First-principles data

Task: estimate the r²SCAN result for Hf3PdCu2Al3 in P-62m.
Answer: bare Drude plasma energy 2.90 eV, smallest principal value of unscreened ħω_p 2.08 eV, lowest plasmon energy 16.26 eV, solar absorptivity of the opaque material 45 %, daylight transmittance of a 10 nm film 23 % and width of the hyperbolic region 0.00 eV

Q: What does r²SCAN give for cubic zirconium trialuminide?
A: The interband part of Im ε(ω) at a photon energy of 0.5 eV is 39, the interband part of Im ε(ω) at a photon energy of 0.75 eV is 36, the interband part of Im ε(ω) at a photon energy of 1 eV is 20, the interband part of Im ε(ω) at a photon energy of 1.25 eV is 16, the interband part of Im ε(ω) at a photon energy of 1.5 eV is 13 and the interband part of Im ε(ω) at a photon energy of 2 eV is 12.

Task: estimate the r²SCAN result for TiPdB in Cmcm, orthorhombic.
Answer: reflectivity (450 nm) 50 %, reflectivity (550 nm) 54 %, reflectivity (633 nm) 55 % and reflectivity (650 nm) 55 %

Q: What does r2SCAN+rVV10 give for VTeI in P21/m, monoclinic?
A: The principal component of the electric field gradient at the vanadium site is 3.01 ×10²¹ V/m², the asymmetry parameter of the electric field gradient at V is 0.52, the absolute value of the nuclear quadrupole coupling constant of vanadium is 3.79 MHz, the highest ν_NQR(V) is 0.789 MHz, the principal component of the electric field gradient at the tellurium site is -11.6 ×10²¹ V/m² and the asymmetry parameter of the electric field gradient at Te is 0.01.

Q: What does r2SCAN+U give for Sr3MnNb2O9 in P-3m1, trigonal?
A: The θCW is -39 K.

Q: What does r²SCAN give for ScPdZnGa in F-43m, cubic?
A: The optical absorption per unit volume of a small spherical particle in water between 400 and 700 nm is 19 μm²/μm³ and the optical absorption per unit volume of a small spherical particle in water between 700 and 1350 nm is 6.8 μm²/μm³.

Q: What does r²SCAN give for Sr4AuIn3 in P4/mmm, tetragonal?
A: The Sr 4d contribution to N(EF) in states per eV per Sr atom is 0.45, the Au 5d contribution to N(EF) in states per eV per Au atom is 0.042, the In 5s contribution to N(EF) in states per eV per In atom is 0.043 and the In 5p contribution to N(EF) in states per eV per In atom is 0.61.

Q: What does r²SCAN give for Sr2CuZn4Si3 in P-4m2, tetragonal?
A: The bare Drude plasma energy is 4.22 eV, the smallest principal value of unscreened ħω_p is 2.91 eV, the lowest plasmon energy is 13.37 eV, the solar absorptivity of the opaque material is 48 %, the daylight transmittance of a 10 nm film is 23 % and the width of the hyperbolic region is 0.06 eV.

Q: What does r²SCAN give for TaRu in P4/mmm, tetragonal?
A: The V/N is 15.7 A^3/atom.
In the lab, it shows a volume of 15.79 Å³/atom (diffraction).

Task: estimate the r²SCAN result for LaAu8Zn4 in I4/mmm.
Answer: color coordinate L* 88, a* (CIELAB colour) 1, color parameter b* 8 and CIE 1976 a,b chroma 8

Task: estimate the r²SCAN result for Mg2TaN3 in C2/c, monoclinic.
Answer: Pugh ratio (K/G) 2.00, speed of sound (longitudinal) 6.56 km/s, transverse sound velocity 3.59 km/s, mean acoustic wave velocity 4.01 km/s, θ_Debye 517 K and minimum phonon thermal conductivity 1.4 W m-1 K-1

Task: estimate the r²SCAN result for LaCo9Si4 in I4/mcm.
Answer: Co–Co nearest-neighbor distance 2.28 Å, minimum cobalt–silicon bond distance d_min 2.32 Å and minimum lanthanum–cobalt bond distance d_min 3.15 Å

Task: estimate the r²SCAN result for the 99Ru Mössbauer spectrum of SrLa2MgRu in P4/mmm, tetragonal.
Answer: Ru IS vs. Ru metal -0.07 mm/s, eQV_zz(Ru) -1.30 mm/s, principal component of the electric field gradient at the ruthenium site -16.8 ×10²¹ V/m² and asymmetry parameter of the electric field gradient at Ru 0.00

Q: What does r2SCAN+rVV10 give for Ba4In2Te2S5 in P4/mbm, tetragonal?
A: The energy separation ΔE to the next valence band is 0.00 eV.

Q: What does r²SCAN give for La3IrPd in C2/m, monoclinic?
A: The real part of the dielectric function at 633 nm is -1.1 and the ε2 at 633 nm is 13.

Q: What does r²SCAN give for La4NiIn in P21/m, monoclinic?
A: The shear modulus is 10.9 GPa, the E is 29.3 GPa, the Poisson's ratio ν is 0.35, the volumetric mass density is 6.60 g/cm^3, the bulk modulus under hydrostatic loading is 31.5 GPa and the universal anisotropic index is 2.8.